Computed values

crystal, space group, system, method, remark, result, expt.
4Hc-tantalum diselenide, P63mc, "+1% biaxial strain in (0001), no Poisson relaxation", LDA, -, average DOS within approximately ±0.4 eV of the Fermi level 0.692 states/eV per atom, -
tetragonal Re3FeCo4, I4/mmm, -, PBEsol, -, average DOS within approximately ±0.4 eV of the Fermi level 1.053 states/eV per atom; Voigt–Reuss–Hill shear modulus 157.4 GPa; polycrystalline Young's modulus (Hill) 405.0 GPa; highest Γ-point phonon frequency of the simulation cell 261.2 cm⁻¹; highest spin magnetic moment among all atomic sites 1.905 μ_B; Poisson's ratio (Hill) 0.287, -
monoclinic Sc5GeSeS4, C2/m, "(010) biaxial strain, ε = +3.6%", LDA, -, average DOS within approximately ±0.4 eV of the Fermi level 0.254 states/eV per atom, -
monoclinic Zr2Ta2NbCo, C2/m, under uniaxial strain of -1% in the [001] direction, MS1, -, average DOS within approximately ±0.2 eV of the Fermi level 0.730 states/eV per atom, -
trigonal MgBeZn4Se6, P3m1, -, r2SCAN, -, length of lattice vector a 3.980 Å; length of lattice vector c 19.59 Å; density ρ 4.750 g/cc; average nearest-neighbor distance ⟨d_NN⟩ 2.408 Å, -
monoclinic C18H8Se4, P21/c, cell parameters taken from C18H8S4, HSE06+D3, -, "average nearest-neighbor distance ⟨d_NN⟩ 1.287 Å; ⟨d_NN⟩ (Se site, 2-fold coordination) 1.870 Å", -
C2N2S, Pbca, -, RS-DDH, -, "calculated direct gap E_g,dir 6.536 eV", -
tetragonal Ca2Ir4InGe3, P-4m2, -, MACE-MPA-0 (machine-learned potential), without LO-TO splitting, highest phonon wavenumber at q = 0 (without LO–TO splitting) 239 cm⁻¹, -
orthorhombic Mn3Al2Ge, Cmmm, -, HSE06, -, calculated band-gap energy 0.0 eV, -
rhombohedral Li7TaO6, R3, shear strain of +1.5% between the [0001] and [11-20] directions, DSH, -, absorption edge at α = 10 μm⁻¹ 8.027 eV; reflectance (589 nm) 6.830 %; refractive index n (λ = 589 nm) 1.708; Im(ñ) at 589 nm 0.000; refractive index n (λ = 193 nm) 1.944; Im(ñ) at 193 nm 0.000, -
Be2Cl3I, Cm, -, HSE06+D3, -, "calculated direct gap E_g,dir 6.579 eV", -
tetragonal Li2MgSnTe4, I-4, -, HSE12, -, "calculated direct gap E_g,dir 2.504 eV; harmonic average of the effective mass of holes over crystal directions 0.469 m₀", -
tetragonal Pb4SnSe3Te2, I4mm, "(001) biaxial strain, ε = -1%", PET-OMAD-S (machine-learned potential), -, atomic volume 30 Å³ per atom, -
C40 chromium disilicide, -, under uniaxial strain of +1% in the [11-20] direction, HSE06, -, calculated band-gap energy 1.4 eV, unstrained CrSi2 (P6222): band gap = 0.35 eV
CaIrO3, P6322, +0.5% biaxial strain in the (0001) plane, PBEsol, -, average DOS within approximately ±0.2 eV of the Fermi level 0.550 states/eV per atom; ΔE vs. the undeformed cell 0.392 meV/atom; mean in-plane normal stress in the tension-positive convention 0.922 GPa, -
tetragonal Co3Pt, I4/mmm, -, mBEEF, -, average DOS within approximately ±0.2 eV of the Fermi level 0.686 states/eV per atom; spin polarization near the Fermi level -61.05 %; highest spin magnetic moment among all atomic sites 1.988 μ_B, -